GaAl$_{2}$Sb$_{3}$ (P3m1, no. 156); PBEsol; harmonic mean of the directional hole effective masses: 0.105 m0
Ba2PtCuSb2 (P-6m2), +3% biaxial strain in the (0001) plane; r2SCAN; volume: 30.8 Å³/atom
AgCu$_{7}$ (P$\bar{6}$m2, no. 187); PBEsol; formation energy: 0.30 eV/atom
LiCd$_{2}$InSe$_{4}$ (I$\bar{4}$2m, no. 121), (001) biaxial strain, ε = -3%; PBEsol; harmonic mean of the directional hole effective masses: 0.277 m0; strain energy E$_{s}$: 6.143 meV per atom; half-trace of the in-plane stress tensor (compression negative): -1.224 GPa
TiCo$_{2}$ (I4$_{1}$/amd, no. 141); r2SCAN (remark: doubtful); magnetic moment: 0.38 μB/atom
LaAuGa$_{6}$ (P4/mmm, no. 123), (001) biaxial strain, ε = +3%; PET-OMAD-S (machine-learned potential); volume: 20.0 Å³/atom
Zr$_{3}$CrSi$_{4}$C$_{8}$ (P1, no. 1); SevenNet-l3i5 (machine-learned potential) (remark: without LO-TO splitting); highest optical phonon frequency at Γ: 835 cm⁻¹
α-titanium; HSEsol; avg. Fermi velocity v$_{F}$: 4.695 10⁵ m/s
demicheleite-(I) (bismuth sulfoiodide); AM05; calculated min. direct gap: 1.724 eV; vs observed: smallest direct gap 1.63 eV (room-temperature photoluminescence peak)
ordered NbSe$_{0.75}$S$_{1.25}$ (Cm, no. 8), 58% unlike-species pairs, Cm ordering; rVV10; volume: 21.0 Å³/atom
Ba2GeSe4 (P21/m); r2SCAN; lattice parameter a: 7.100 Å; unit-cell edge length b: 7.140 Å; c-axis length: 9.200 Å; density ρ: 4.989 g/cm³; mean nearest-neighbour distance: 2.618 Å; conventional unit cell angle β: 108.8 degrees; vs observed: a = 6.996, b = 7.094, c = 9.174 Å (diffraction structure determination, on the paper's own axes)
In$_{2}$SnS$_{4}$ (Cmcm, no. 63); MACE-MPA-0 (machine-learned potential); formation energy: -0.48 eV/atom
Y$_{2}$AuMg (Fm$\bar{3}$m, no. 225), (111) biaxial strain, ε = +1%; mBEEF; volume: 25.0 Å³/atom
RuRh$_{2}$Al$_{3}$ (P$\bar{3}$m1, no. 164); SevenNet-l3i5 (machine-learned potential); bulk elastic modulus: 197 GPa
Fe5CoZn2 (Pbam); LDA (VWN); N(E) within ~0.4 eV of E$_{F}$: 0.867 states/eV per atom; spin polarization ratio near the Fermi energy: -30.89 %; largest local spin magnetic moment μ$_{spin}$: 2.488 μ_B
Co$_{10}$CuPd (Cm, no. 8); r2SCAN; N(E) within ~0.4 eV of E$_{F}$: 0.794 states/eV per atom; spin polarization ratio near the Fermi energy: -68.79 %; largest local spin magnetic moment μ$_{spin}$: 1.892 μ_B